Task: estimate the r2SCAN+rVV10 result for NaLaTc2O6 (space group Pmc21).
Answer: calculated E_g 1.4 eV

Q: What does r2SCAN+U give for CsI (space group Fm-3m)?
A: The calculated E_g is 4.5 eV.
When CsI (Pm-3m) is measured, the band gap is 6.2 eV.

Task: estimate the r2SCANh result for SrTaO2N (space group P2_12_12_1, no. 19).
Answer: calculated E_g 2.0 eV
When SrTaO2N (perovskite, I4/mcm) is measured, the optical gap is 2.1 eV (powder, from absorption onset wavelength, diffuse reflectance).

Task: estimate the DD-RSH-CAM with spin-orbit coupling result for IrPS (space group Pca21).
Answer: calculated E_g 2.3 eV

Q: What does HSE06 hybrid DFT give for BaZrN2 (space group P4/nmm, no. 129)?
A: The calculated E_g is 2.1 eV.
Experiment gives BaZrN2 (P4/nmm) a band gap of 1.97 eV (polycrystal, optical absorption edge).

Q: What does HSE06 hybrid DFT give for AgY2CuTe4 (space group P3m1, no. 156)?
A: The calculated E_g is 1.4 eV.

Q: What does HSE06 hybrid DFT give for cubic Cs2NaLaBr6?
A: The calculated E_g is 5.5 eV.

Task: estimate the DD-r2SCANH result for gamma-Li3PS4.
Answer: calculated E_g 4.9 eV

Task: estimate the DFT (PBE) result for LuTaO4 (space group P2_1, no. 4).
Answer: calculated E_g 3.3 eV

Task: estimate the DFT (PBE) result for ZrWSi (space group I4/mmm).
Answer: calculated E_g 0.0 eV

Q: What does r2SCAN+D4 give for HgPt(CN)2 (space group Immm)?
A: The calculated E_g is 0.0 eV.

Task: estimate the HSE06 hybrid DFT result for Li2BeSiO4 (space group I-42m, no. 121).
Answer: calculated E_g 7.3 eV

Q: What does r2SCAN+rVV10 give for α-UO3 (space group P-3m1, no. 164)?
A: The calculated E_g is 2.0 eV.
Measurements on UO3 (P-3m1) find a band gap of 2.26 eV (film, UV-vis spectroscopy).

Q: What does HSE06 hybrid DFT give for Cs2NiI2Br4 (space group I4/mmm, no. 139)?
A: The calculated E_g is 1.2 eV.

Task: estimate the HSE06 hybrid DFT result for tetragonal CaTiO3 (space group I4/mcm).
Answer: calculated E_g 3.9 eV
In experiments on CaTiO3 (orthorhombic perovskite, Pnma), the band gap is 3.5 eV.

Q: What does HSE06 hybrid DFT give for CuF2 (space group Pna2_1, no. 33)?
A: The calculated E_g is 4.5 eV.